{"formula": "InPt2ScSr", "sg": "#119", "case": "neutral scandium vacancy, 25-atom cell, from the pure elements", "xc": "optB88-vdW", "remark": "doubtful: it includes the strain energy of another functional's geometry", "formation energy [eV]": 1.9}
{"formula": "Ga2BaB2O7", "sg": "#155", "xc": "mTASK", "optical absorption threshold at 10 per micron [eV]": 7.816, "power reflection coefficient at 589 nm [%]": 3.878, "589 nm refractive index": 1.490, "absorption index k at 589 nm": 0.000, "193 nm refractive index": 1.635, "absorption index k at 193 nm": 0.000}
{"formula": "CuMgCa", "sg": "#189", "xc": "SevenNet-l3i5 (machine-learned potential)", "E_form [eV per atom]": -0.1}
{"formula": "(100)-oriented Mn2BaPAs surface", "sg": "#107", "case": "3.8 Å film", "xc": "r2SCAN meta-GGA", "remark": "doubtful: it includes the strain energy of another functional's geometry", "surface energy per unit area [J/m2]": 0.9}
{"formula": "Cu8U3ScSi8", "sg": "#107", "xc": "PET-OMat-S (machine-learned potential)", "polycrystalline shear wave velocity [km s⁻¹]": 1.956, "θ_D^el [K]": 263.7}
{"formula": "(11-20)-oriented Pt2YMgSi2 surface", "sg": "#164", "case": "6.3 Å film", "xc": "DFT (PBEsol)", "work function [eV]": 4.3}
{"formula": "Sb4STe5", "case": "freestanding sheet", "xc": "DFT-LDA", "EA [eV]": 4.6}
{"formula": "CaAl2O4 (monocalcium aluminate)", "sg": "#11", "xc": "HSE06 hybrid DFT", "theoretical widest gap in the density of states around E_F [eV]": 6.915, "theoretical energy gap between occupied and unoccupied states [eV]": 6.915}
{"formula": "(110)-oriented NiRh4Ir4 surface", "sg": "#139", "case": "11.3 Å film", "xc": "r2SCAN meta-GGA", "mean nearest-neighbor separation [Å]": 2.592, "film thickness t from the outermost nuclear positions [Å]": 9.360, "shortest interatomic contact [Å]": 2.545}
{"formula": "(110)-oriented InZnZr4 surface", "sg": "#12", "case": "14.5 Å film", "xc": "r2SCAN meta-GGA", "mean nearest-neighbor separation [Å]": 2.895, "film thickness t from the outermost nuclear positions [Å]": 12.27, "shortest interatomic contact [Å]": 2.822}
{"formula": "MnGe (manganese monogermanide)", "sg": "#191", "case": "(10-10)-oriented surface, 15.9 Å film", "xc": "DFT-LDA", "total magnetic moment per atom [Bohr magnetons per atom]": 1.1}
{"formula": "K3Cu3As2", "sg": "R-3m", "case": "neutral Cu vacancy, 32-atom cell", "xc": "r2SCAN meta-GGA", "maximum change in position of a host atom [Å]": 0.207}
{"formula": "Cr8WNb3", "sg": "#156", "case": "vanadium incorporated on the niobium sublattice (next to 12 Cr, 3 Nb and 1 W), 1 in 9", "xc": "r²SCAN+rVV10", "electronic density of states near the Fermi level (within about 0.4 eV) [states/eV per atom]": 1.120}
{"formula": "Na2Co2Ca3BaN2", "sg": "#69", "xc": "SevenNet-0 (machine-learned potential)", "E_form [eV per atom]": -0.2}
{"formula": "MnPtF6", "sg": "R-3", "case": "(10-10) surface, 6.0 Å film", "xc": "r2SCAN meta-GGA", "remark": "not the ground state", "ionisation energy [eV]": 8.0}
{"formula": "WMoS2Se2", "sg": "Pmn21", "case": "Nb substituting for W, 1 in 4", "xc": "r2SCAN meta-GGA", "theoretical widest gap in the density of states around E_F [eV]": 0.558, "theoretical energy gap between occupied and unoccupied states [eV]": 0.000, "expt.": "WMoS2Se2 (alloy, P63/mmc): optical gap = 1.74 eV (nanostructure, UV-Vis absorbance)"}